First-principles data

formula  symmetry  system  theory  result  measured
beta-lead dioxide  -  +0.75% uniaxial strain parallel to [100]  r²SCAN  atomic volume 14.1 Å³/atom  unstrained PbO2 (P42/mnm): volume 13.87 Å³/atom (diffraction)
intermetallic Cu<sub>2</sub>Au  #71  -  HSE  near-Fermi-level density of states (DOS, window half-width ≈ 0.2 eV) 0.215 states/eV per atom; average v<sub>F</sub> 12.13 10⁵ m/s  -